DFT results

H-LaBO<sub>3</sub> by HSE06 → calculated direct gap E<sub>g</sub>^dir 6.55 eV
clinopyroxene-type LiVO<sub>3</sub> by r2SCAN+U → calculated direct gap E<sub>g</sub>^dir 3.58 eV; vs experiment: band gap 3.1 eV (powder, 295 K, diffuse reflectance)
CsNbCl6 (space group P63mc) by HSE06 → calculated direct gap E<sub>g</sub>^dir 3.37 eV
RbNa<sub>2</sub>Cd<sub>3</sub>As<sub>3</sub> (space group P6<sub>3</sub>/mcm) by HSE06 → calculated direct gap E<sub>g</sub>^dir 0.36 eV
Y<sub>3</sub>Bi<sub>5</sub>Se<sub>12</sub> (space group R3m) by HSE06 → calculated direct gap E<sub>g</sub>^dir 1.54 eV
GdNiSb (space group F-43m) by r2SCAN → calculated direct gap E<sub>g</sub>^dir 1.11 eV
Rb<sub>2</sub>ZrBr<sub>4</sub>Cl<sub>2</sub> (space group I4/mmm) by r2SCAN+rVV10 → calculated direct gap E<sub>g</sub>^dir 3.03 eV
Cu2Mn3F10 (space group P-1) by r2SCAN+U → calculated direct gap E<sub>g</sub>^dir 0.91 eV
elpasolite Cs<sub>2</sub>NaLuF<sub>6</sub> by HSE06 → calculated direct gap E<sub>g</sub>^dir 9.17 eV
Rb2ScReO6 (space group P-31c) by HSE06 → calculated direct gap E<sub>g</sub>^dir 3.75 eV
Hf2SnO6 (space group P21/c) by r2SCANh → calculated direct gap E<sub>g</sub>^dir 4.76 eV
aragonite-type PbCO<sub>3</sub> by r2SCAN+rVV10 → calculated direct gap E<sub>g</sub>^dir 3.71 eV; vs experiment: band gap 4.4 eV
ZnIn2S4 (space group Imma) by HSE06 → calculated direct gap E<sub>g</sub>^dir 1.77 eV; vs experiment: ZnIn2S4 (hexagonal, P63mc): band gap 2.4 eV (powder, UV-vis diffuse reflectance)
Mn<sub>3</sub>O<sub>5</sub> (space group P-1) by PBE+U → calculated direct gap E<sub>g</sub>^dir 0.93 eV
VCl5 (space group C2/m) by HSE06 → calculated direct gap E<sub>g</sub>^dir 2.07 eV
cubic antiperovskite Ba<sub>3</sub>BiN by HSE06 → calculated direct gap E<sub>g</sub>^dir 0.51 eV
SrIn2P2 (space group P63/mmc) by HSE06 → calculated direct gap E<sub>g</sub>^dir 1.02 eV
ilmenite NiTiO<sub>3</sub> (space group R-3) by HSE06 → calculated direct gap E<sub>g</sub>^dir 4.21 eV
VO (space group P6<sub>3</sub>/mmc) by r2SCANh → calculated direct gap E<sub>g</sub>^dir 3.17 eV, mass per unit volume 5.67 g/cm³; vs experiment: VO (Fm-3m): density 5.758 g/cm³
InAlP2 (space group P1) by r2SCANh → calculated direct gap E<sub>g</sub>^dir 2.61 eV, mass per unit volume 3.71 g/cm³; vs experiment: Al0.5In0.5P (alloy, F-43m): smallest direct gap 2.69 eV (film, 5 K)
Si2SbAs (space group R3m) by HSE06 → calculated direct gap E<sub>g</sub>^dir 1.35 eV
Sr4Fe3MoO12 (space group P4/mmm) by r2SCAN+U → calculated direct gap E<sub>g</sub>^dir 0.53 eV
Hg<sub>2</sub>MnUO<sub>6</sub> (space group P2<sub>1</sub>/c) by r2SCAN+U → calculated direct gap E<sub>g</sub>^dir 0.44 eV
TlCaBr3 (space group Pnma) by HSEsol → calculated direct gap E<sub>g</sub>^dir 4.72 eV, calculated fundamental gap including spin–orbit effects 4.35 eV, mass per unit volume 4.94 g/cm³, energy above the convex hull of competing phases 10 meV/atom
AlV<sub>2</sub>O<sub>5</sub> (space group Fdd2) by r2SCAN+U → calculated direct gap E<sub>g</sub>^dir 0.46 eV
PtSeS (space group Pc) by HSE06 → calculated direct gap E<sub>g</sub>^dir 2.23 eV
BiClF8 (space group Cmcm) by HSE06 → calculated direct gap E<sub>g</sub>^dir 4.23 eV
LaPaSe<sub>4</sub> (space group P2/m) by HSE06 → calculated direct gap E<sub>g</sub>^dir 2.35 eV
ordered RbGa<sub>0.5</sub>Al<sub>0.5</sub>F<sub>3</sub> (space group Fm-3m) by r2SCAN → calculated direct gap E<sub>g</sub>^dir 5.36 eV
ordered Rb<sub>0.5</sub>Li<sub>0.5</sub>LuO<sub>2</sub> (space group R-3m) by r2SCANh → calculated direct gap E<sub>g</sub>^dir 5.31 eV, mass per unit volume 7.63 g/cm³, energy above the convex hull of competing phases 52 meV/atom
ordered PbHf<sub>0.5</sub>Ti<sub>0.5</sub>O<sub>3</sub> (space group Cm) by HSE06 → calculated direct gap E<sub>g</sub>^dir 3.90 eV, mass per unit volume 8.97 g/cm³, energy above the convex hull of competing phases 31 meV/atom
H<sub>3</sub>B<sub>7</sub>O<sub>9</sub> (space group R3) by PBE → calculated direct gap E<sub>g</sub>^dir 5.80 eV